SrPdSb (space group P63/mmc) was studied in rVV10 (remark: doubtful: it includes the strain energy of another functional's geometry), where its formation energy per atom equals -0.84 eV atom⁻¹.
Within PET-OMat-S+D3(BJ) (machine-learned potential), C7H5NO5 (space group P-1) ((100) biaxial strain, ε = -0.8%) is found to have a cell volume per atom of 9.7 Å^3/atom. Measurements on unstrained C7H5NO5 (P-1) find a volume of 9.91 Å³/atom (120 K, diffraction).